DFT results

SCAN gives substitutional Au on the Pd site (AuPd) in PtPdSi$_2$ in Pmn2$_1$ (1 in 8) a D(E) averaged from about 0.4 eV below to about 0.4 eV above E$_F$ of 0.278 states/eV per atom.
LDA gives a neutral vacancy on the Hf sublattice (VHf) in Hf$_2$ZrS$_6$ in P$\bar{3}$m1 (36-atom cell) (remark: doubtful: the moment doesn't fit the electron count, so bands are partly filled on this k-mesh) a net μ$_{spin}$ per cell of 1.625 Bohr magnetons and a maximum local spin moment of 0.259 Bohr magnetons.
PBE predicts that Hf$_2$CN (010) in Pmmn (6.9 Å film) has a surface energy γ of 1.6 J/m2.
LDA predicts that substitutional Bi on the Nb site (BiNb) in niobium(IV) pyrophosphate in Pa$\bar{3}$ (1 in 4) (remark: doubtful) has a D(E) averaged from about 0.4 eV below to about 0.4 eV above E$_F$ of 0.248 states/eV per atom.
PET-MAD-S 1.6 (machine-learned potential) predicts that ordered Sc$_{0.75}$In$_{0.25}$N (11$\bar{2}$0) in R$\bar{3}$m (8.0 Å film) has a surface energy γ of 2.7 J/m2.
PBE+rVV10L predicts that FeNiGeSi (100) in P2$_1$ (9.1 Å film) (remark: doubtful) has a workfunction of 4.6 eV.
r2SCAN predicts that Sc$_2$Ni$_2$Sn (100) in P4/mbm (10.7 Å film) has a D(E) averaged from about 0.2 eV below to about 0.2 eV above E$_F$ of 0.517 states/eV per atom.
PBEsol predicts that Fe$_3$Co$_2$Ni in Cmmm has a D(E) averaged from about 0.2 eV below to about 0.2 eV above E$_F$ of 0.924 states/eV per atom, a spin polarisation near the Fermi level of -70.71 % and a maximum local spin moment of 2.681 Bohr magnetons.
PBE predicts that iridium dioxide (100) in P4$_2$/mnm (11.4 Å film) has a workfunction of 6.2 eV.
PBE predicts that Ge substituting for B in Al3BN4 in Cmc21 (1 in 8) has a unit-cell parameter a of 6.065 Å, a lattice parameter b of 10.49 Å, a unit-cell parameter c of 4.802 Å, an average distance from the dopant site to its 4 nearest neighbors of 1.894 Å and a relative change in mean atomic volume of 2.126 %.
r2SCAN predicts that a nanosheet of orthorhombic germanium monosulfide (3 layers) has an ionization potential of 5.1 eV. In the lab, GeS (orthorhombic (GeS-type, Pnma)) shows an ionisation energy of 5.7 eV (photoemission).
MACE-MPA-0 (machine-learned potential) predicts that a neutral vacancy on the Sn sublattice (VSn) in GeSi$_2$C$_2$Sn in I$\bar{4}$m2 (30-atom cell, from the pure elements) (remark: doubtful: it relaxed to a cell whose proportions differ from the given one's by over 8%) has a formation enthalpy of 2.4 eV.
PBEsol gives InGa2Al2Sb5 in R3m a volume per atom of 30 Å³ per atom.
LAK gives SnSSe in Imma a calculated VBM–CBM gap of 1.0 eV. Experimentally, SnSSe (alloy, P-3m1) has a band gap of 1.59 eV (nanostructure, diffuse reflectance).
PBE predicts that BaPbCaWO$_6$ in I$\bar{4}$ has a directional harmonic mean hole mass ⟨1/m$_h$*⟩⁻¹ of 1.555 m_0.
PBEsol gives wurtzite-derived Zn$_3$WN$_4$ a ΔH$_f$ of -0.3 eV/atom.